DFT results

formula & space group & system & method & remark & result & experiment \\
\hline
beta-silicon nitride & - & - & PBE+D2 & - & formation energy per atom -1.20 eV per atom & formation enthalpy -828 kJ/mol (powder, 298.15 K, fluorine combustion calorimetry) \\
tetragonal BaPd2Bi2 & P4/mmm, no. 123 & - & PET-OMat-S (machine-learned potential) & - & average volume per atom 28.0 Å3/atom & - \\
ZrTiN2 & P4/mmm & - & MACE-MPA-0 (machine-learned potential) & without LO-TO splitting & top zone-centre optical mode 510 cm^-1 & - \\
orthorhombic PtNiAgCu5 & Pmm2, no. 25 & -0.75% axial strain in the [001] direction & DFT-PBEsol & - & largest Ag–ligand distance in the first coordination shell 2.737 angstrom; mean ε_trans 0.321 % & - \\
rhombohedral cobalt(II) oxide & R3m, no. 160 & - & WC & - & max. atomic spin moment m_s 1.996 Bohr magnetons & CoO (Fm-3m): ordered moment 3.8 μB (for Co, bulk) \\
orthorhombic ordered Ta0.4Nb0.6C & Immm, no. 71 & +0.75% axial strain in the [100] direction & DFT-r2SCAN & - & mean density of states in a window of roughly ±0.2 eV centred on E_F 0.333 states/eV per atom; energy difference ΔE with respect to the unstrained lattice 0.993 meV per atom; uniaxial stress (tension positive) 3.909 GPa & - \\
rhombohedral ordered Cd0.5Hg0.5Se0.25Te0.75 & R3m, no. 160 & +1.5% biaxial strain in (0001), no Poisson relaxation & DFT-r2SCAN & - & energy difference ΔE with respect to the unstrained lattice 4.434 meV per atom; mean in-plane stress σ_∥ (positive = tensile) 1.351 GPa & - \\
MnCoP & P-62m & +2.4% biaxial strain in the (0001) plane & WC & - & net spin moment 1.02 μB/atom & unstrained MnCoP (Pnma): saturation moment per atom 1.01 μB (powder, magnetization) \\
monoclinic Zn3STe2 & Cm, no. 8 & under biaxial strain of +3% in the (010) plane & DFT-PBE & - & energy difference ΔE with respect to the unstrained lattice 13.04 meV per atom; mean in-plane stress σ_∥ (positive = tensile) 2.787 GPa & - \\
ferroelectric orthorhombic hafnium oxide & - & +2.4% axial strain in the [100] direction & DFT-PBEsol & - & largest O–ligand distance in the first coordination shell 2.278 angstrom; mean ε_trans -0.568 % & - \\
hexagonal MnCo3 & P-6m2, no. 187 & - & DFT (LDA) & - & net spin moment 0.41 μB/atom & Co0.75Mn0.25 (alloy, Fm-3m): saturation moment per atom 0.5 μB (magnetisation) \\
ordered In0.5Ga0.5Se & - & two-dimensional (2D) nanosheet, uniaxially strained in-plane by +1.6%, normal to a shortest lattice vector & DFT-PBE & doubtful & E_vac − E_CBM 4.51 eV & - \\
FePd6Au & P4/mmm & +0.5% biaxial strain in the (110) plane & DFT-PBE & - & average volume per atom 15.4 Å3/atom & - \\
monoclinic Na5MnO5 & C2/c, no. 15 & ferromagnetically ordered & PBE+U & - & net spin moment 0.18 μB/atom & - \\
orthorhombic Ca2SnTiO6 & Amm2, no. 38 & - & DFT-PBE & - & average volume per atom 13.0 Å3/atom & - \\
HfZrWMo3 & R3m & +3% biaxial strain in the (0001) plane & PW91 & - & mean density of states in a window of roughly ±0.2 eV centred on E_F 0.530 states/eV per atom & - \\
Sr2AlSbO6 & Fm-3m & at 10 GPa & PBE+D4 & - & average volume per atom 11.3 Å3/atom & - \\
tetragonal aluminum niobate & I-4m2, no. 119 & - & DFT-PBEsol & without LO-TO splitting & top zone-centre optical mode 699 cm^-1 & - \\
cubic K10EuSn12 & I-43m, no. 217 & - & PBE+U & - & net spin moment 0.30 μB/atom & - \\
Ni7Si4 & P-6m2 & - & DFT-PBEsol & - & lattice constant a 3.822 angstrom; lattice parameter c 9.697 angstrom; calculated density 7.084 g cm⁻³; mean NN distance 2.289 angstrom; minimum first-shell distance around Ni 2.206 angstrom; largest Ni–ligand distance in the first coordination shell 2.542 angstrom & - \\
trigonal Nb3Mo3CN5 & P3m1, no. 156 & - & AM05 & doubtful: it includes the strain energy of another functional's geometry & formation energy per atom -0.72 eV per atom & - \\
rhombohedral ordered ZnS0.5Se0.5 & R3m, no. 160 & - & DFT (LDA) & - & calculated smallest direct gap 1.313 eV & - \\
orthorhombic copper manganese tin selenide & Fmm2, no. 42 & - & DFT-PBEsol & - & net spin moment 0.59 μB/atom & - \\
orthorhombic Nd2NiB10 & Pbam, no. 55 & - & DFT-PBE & - & average volume per atom 10.2 Å3/atom & volume 10.14 Å³/atom (diffraction) \\